DFT results

Rb2MnF5 in P4/mmm by HSE06 hybrid DFT (remark: not the ground state) => total magnetic moment per atom 0.50 μ_B/atom
Mn3Si4 in I4/mmm by r2SCAN+rVV10 => total magnetic moment per atom 0.12 μ_B/atom
LuFe2Si2 in I4/mmm, (100) surface, 7.7 Å film by DFT (PBEsol) => total magnetic moment per atom 0.39 μ_B/atom
RhAg2F8(001) surface in C2/m, slab thickness = 8.7 Å by r2SCAN meta-GGA => total magnetic moment per atom 0.25 μ_B/atom
FeCo7(11-20) surface in P-6m2, slab thickness = 4.9 Å by r2SCAN meta-GGA => total magnetic moment per atom 2.04 μ_B/atom
MnPd4Zn3 in Pmmm by r2SCAN+SOC => total magnetic moment per atom 0.59 μ_B/atom
V2Ti2O7 in P-1 by r2SCAN+rVV10 => total magnetic moment per atom 0.36 μ_B/atom
PdNi3 in P4/mmm by r2SCAN meta-GGA => total magnetic moment per atom 0.60 μ_B/atom; vs measured: Ni0.75Pd0.25 (alloy, Fm-3m): saturation moment per atom 0.59 μB
LaCrF6 in Fm-3m by RS-DDH => total magnetic moment per atom 0.38 μ_B/atom
Ba2CaRuO6 in Fm-3m by OFR2 (remark: not the ground state) => total magnetic moment per atom 0.20 μ_B/atom
FeNiPt5 in Imm2 by DFT (PBEsol) => total magnetic moment per atom 0.68 μ_B/atom
CaFeNiAs2(100) surface in I-4m2, slab thickness = 7.9 Å by r2SCAN meta-GGA (remark: not the ground state) => total magnetic moment per atom 0.58 μ_B/atom
Fe3Co3Ni2 in Fmmm by AM05 => total magnetic moment per atom 1.71 μ_B/atom
TaVGe in P-62m by r2SCAN meta-GGA => total magnetic moment per atom 0.42 μ_B/atom
NdCo2As2(101) surface in I4/mmm, slab thickness = 7.4 Å by DFT (PBEsol) => total magnetic moment per atom 0.72 μ_B/atom
DySBr in Pmmn, sheet, 2 layers by rVV10 => total magnetic moment per atom 1.67 μ_B/atom